C7H8BrCuNO (P-1): calculated and measured properties

### Volume
| source | value | notes |
|---|---|---|
| measured | 10.66 Å³/atom | 150 K, diffraction |
| r²SCAN+rVV10 | 10.17 Å³/atom | calculated |